At the r2SCAN meta-GGA level, Be2GeSiN4 (space group I-4, no. 82) shows a bulk modulus B of 218 GPa.
At the r2SCAN meta-GGA level, Ir6BeGa4Al (space group C2/m) shows a bulk modulus B of 254 GPa.
According to r2SCAN meta-GGA, Pt5Ni21Ta5Te10 (space group I4, no. 79) has a bulk modulus B of 65 GPa.
According to r2SCAN meta-GGA, Sc2GeTe (space group Cmcm, no. 63) has a bulk modulus B of 64 GPa.
According to r2SCAN meta-GGA, Nb5ScC6 (space group C2/m, no. 12) has a bulk modulus B of 289 GPa.
At the r2SCAN meta-GGA level, ZrYN2 (space group P4/nmm, no. 129) shows a bulk modulus B of 207 GPa.
According to r2SCAN meta-GGA, SrHf2N3 (space group P-3m1) has a bulk modulus B of 196 GPa.
According to r2SCAN meta-GGA, orthorhombic lithium gallium disulfide has a bulk modulus B of 47 GPa.
At the r2SCAN meta-GGA level, barium pentatitanate (space group P2_1/c, no. 14) shows a bulk modulus B of 140 GPa.
At the r2SCAN meta-GGA level, La2OS (space group R-3m) shows a bulk modulus B of 100 GPa.
At the r2SCAN+rVV10 level, Co3TlS5 (space group C2/m, no. 12) shows a bulk modulus B of 81 GPa.
At the r2SCAN meta-GGA level, Hg3Re4V2Nb2Ti4 (space group Cmmm, no. 65) shows a bulk modulus B of 157 GPa.
According to r2SCAN+rVV10, Ge5Nb12SiTe24 (space group P-1, no. 2) has a bulk modulus B of 39 GPa.
At the r2SCAN meta-GGA level, Al8Pd4Rh5RuGe2 (space group I-4m2, no. 119) shows a bulk modulus B of 152 GPa.
According to r2SCAN+rVV10, RbSeS (space group P-1) has a bulk modulus B of 15 GPa.
At the r2SCAN meta-GGA level, KNa4Pt7Cu3 (space group C2/m) shows a bulk modulus B of 109 GPa.
According to r2SCAN meta-GGA, bismuth orthoarsenate (space group C2/c, no. 15) has a bulk modulus B of 143 GPa.
According to r2SCAN meta-GGA, WC-type vanadium(III) nitride has a bulk modulus B of 358 GPa. In experiments on VN (B1, Fm-3m), the bulk modulus is 268 GPa (film on MgO substrate).
According to r2SCAN+U+rVV10, CoHPO3·H2O (space group Pnma, no. 62) has a bulk modulus B of 35 GPa.
At the GGA-PBEsol level, GaTi6C5Sb (space group P3m1, no. 156) shows a bulk modulus B of 183 GPa.
At the r2SCAN meta-GGA level, dicalcium diarsenate (space group Fd-3m, no. 227) shows a bulk modulus B of 174 GPa.
According to r2SCAN+U, tetrahedral lithium iron dioxide has a bulk modulus B of 88 GPa. Experiment gives LiFeO2 (disordered rock salt, Fm-3m) a bulk modulus of 152.8 GPa (300 K, synchrotron powder XRD).
According to r2SCAN+rVV10, GeNb2S4 (space group Pmma, no. 51) has a bulk modulus B of 87 GPa.
According to r2SCAN meta-GGA, RbBa4O4 (space group P4/nmm) has a bulk modulus B of 23 GPa.
According to r2SCAN meta-GGA, W11Cu21Se4S40 (space group P1, no. 1) has a bulk modulus B of 21 GPa.
At the r2SCAN meta-GGA level, TlAgMgCdSe4 (space group P-42c) shows a bulk modulus B of 48 GPa.
According to r2SCAN+rVV10, Mg4CaTe5 (space group R-3m, no. 166) has a bulk modulus B of 49 GPa.
At the r2SCAN meta-GGA level, Ti3ZrSi2 (space group Fmm2, no. 42) shows a bulk modulus B of 141 GPa.
According to r2SCAN+rVV10, RuRh6Te8 (space group P-3m1, no. 164) has a bulk modulus B of 123 GPa.
At the r2SCAN+rVV10 level, Ag2GeTe2S (space group Cmc2_1, no. 36) shows a bulk modulus B of 49 GPa.
According to r2SCAN+rVV10, EuPb2Bi (space group P4/mmm) has a bulk modulus B of 47 GPa.
At the r2SCAN meta-GGA level, Dy4Sn3O12 (space group P-1) shows a bulk modulus B of 174 GPa.